Calculated properties

compound  symmetry  case  theory  remark  result  measured
monoclinic Sr2Fe2As3  C2/m, no. 12  -  DFT (PBE)  -  largest spin moment on one atom 2.420 μB  -
rhombohedral Cs4BiVCl12  R-3m, no. 166  -  DFT (PBE)  -  largest spin moment on one atom 0.546 μB  -
cubic LiRu4Co3O12  Im-3, no. 204  -  PBE+U  -  largest spin moment on one atom 2.360 μB  -
CoCrCl6  -  sheet, +1% uniaxial strain along a shortest lattice vector  DFT (PBEsol)  -  largest spin moment on one atom 2.630 μB; energy relative to the unstrained cell 0.324 meV/atom; uniaxial stress, positive in tension 0.383 N/m  -
alpha-FeSO4  -  ↑↓↑↓ spin stacking of (001) planes  revPBE  -  largest spin moment on one atom 3.635 μB  FeSO4 (orthorhombic, Cmcm): ordered moment 4.1 μB (for Fe, 4.2 K)
rhombohedral GeCrTe3  R-3, no. 148  +2% equibiaxial strain in (0001)  PBE+D3(BJ)  -  largest spin moment on one atom 2.818 μB; energy relative to the unstrained cell 6.150 meV/atom; mean in-plane stress, positive in tension 1.946 GPa  unstrained GeCrTe3 (layered van der Waals crystal, ferromagnetic, R-3): ordered moment 3 μB (single crystal, for Cr, 10 K, magnetization)
rhombohedral CuFeC2O6  R-3, no. 148  -1.5% equibiaxial strain in (0001)  WC  -  largest spin moment on one atom 3.859 μB  -
Pb2MnHgO4  P4/mmm  at 2.5 GPa  HSE06 hybrid DFT  -  largest spin moment on one atom 2.911 μB  -
orthorhombic Sc4Fe4Ge7  Fmmm, no. 69  -  DFT (PBE)  -  largest spin moment on one atom 1.560 μB  -
RuAg2  Fm-3m  -  DFT (PBE)  -  largest spin moment on one atom 1.603 μB  -
monoclinic ZnCrMnO4  C2/c, no. 15  -  r2SCAN meta-GGA  -  largest spin moment on one atom 3.740 μB  -
MoV3O8  C2/m  -  HSE06 hybrid DFT  -  largest spin moment on one atom 1.366 μB  -
monoclinic NaFeO2  C2/m, no. 12  +1% equibiaxial strain in (100)  SCAN  -  largest spin moment on one atom 4.090 μB  unstrained NaFeO2 (β, Pna21): ordered moment 4.2 μB (for Fe, 290 K)
orthorhombic Ba5Ti4CrO15  Cmmm, no. 65  -  r2SCAN meta-GGA  -  largest spin moment on one atom 2.270 μB  -
monoclinic FeAl3O6  Pc, no. 7  -  PBE+U  -  largest spin moment on one atom 4.280 μB  -
cubic WCo2Al  Fm-3m, no. 225  ferromagnetic configuration  DFT (PBE)  -  largest spin moment on one atom 0.934 μB  -
monoclinic Cs2FeGaS4  C2, no. 5  -1.5% equibiaxial strain in (001)  DFT-LDA  -  largest spin moment on one atom 3.290 μB; energy relative to the unstrained cell 1.824 meV/atom; mean in-plane stress, positive in tension -0.651 GPa  -
Y3Fe5Ge  Imma  -  DFT (PBE)  -  largest spin moment on one atom 2.340 μB  -
CdCl2-type CoCl2  R-3m, no. 166  uniaxial ε_[11-20] = +1.6%, ε_⊥ = 0  HSE06 hybrid DFT  -  largest spin moment on one atom 2.691 μB  unstrained CoCl2 (rhombohedral, R-3m): ordered moment 3.1 μB (for Co, neutron diffraction)
NaVO2  C2/m  -  HSE06 hybrid DFT  doubtful: differences from other cells or methods may come from unequal k-meshes, smearings or other settings  largest spin moment on one atom 1.573 μB  ordered moment 0.98 μB (powder, for V)
LiMnAsO4  I-4  -0.8% uniaxial strain along [001]  DFT (PBE)  -  largest spin moment on one atom 4.424 μB; energy relative to the unstrained cell 0.080 meV/atom; uniaxial stress, positive in tension -0.190 GPa  -
cubic LaCrO3  Pm-3m, no. 221  with the lattice vectors of LaVO3  MS2  -  largest spin moment on one atom 2.666 μB  unstrained LaCrO3 (Pnma): ordered moment 2.8 μB (powder, for Cr, neutron diffraction)
orthorhombic HMnO2  Pmn21, no. 31  -  r2SCAN meta-GGA  not the ground state; doubtful  largest spin moment on one atom 3.314 μB  -
orthorhombic HfTi2VS8  Pmmm, no. 47  +2% equibiaxial strain in (100)  DFT (PBE)  -  largest spin moment on one atom 0.896 μB; energy relative to the unstrained cell 5.400 meV/atom; mean in-plane stress, positive in tension 2.354 GPa  -
Na2NiO2  I4/mmm  -  AM05  -  largest spin moment on one atom 1.316 μB; hole mass (harmonic mean over directions) 2.471 m_e; shear modulus (Hill average) 8.10 GPa; Young's modulus (Hill average) 22.37 GPa; Poisson's ratio (Hill average) 0.382; longitudinal speed of sound in a polycrystal 4.212 km/s  -
MgFe2O4  I41/amd  -1.6% uniaxial strain along [100]  WC  -  largest spin moment on one atom 3.846 μB  MgFe2O4 (spinel, Fd-3m): ordered moment 2.48 μB (for Fe, Fe3+ on octahedral B site, 14 mol% Mg on A sites, neutron diffraction)
CsBa2V3O10  P4/mmm  -  PBE+U  -  largest spin moment on one atom 0.000 μB  -
trigonal InFe2GaO6  P-3m1, no. 164  (10-10) plane strained biaxially by +1.5%, remaining dimensions unchanged  DFT (PBE)  -  largest spin moment on one atom 3.643 μB; energy relative to the unstrained cell 4.710 meV/atom; mean in-plane stress, positive in tension 4.464 GPa  -
tetragonal GdAuAl3  I4mm, no. 107  -  PW91  -  largest spin moment on one atom 6.951 μB  -
NaSc2FeO6  R-3  -  DFT-LDA  -  largest spin moment on one atom 2.295 μB; hole mass (harmonic mean over directions) 3.008 m_e  -
monoclinic Mn7CuPt2O12  C2, no. 5  -  r2SCAN meta-GGA  -  largest spin moment on one atom 4.490 μB  -
Sr4Fe6WO16  Fmm2  -  r2SCAN meta-GGA  -  largest spin moment on one atom 3.950 μB  -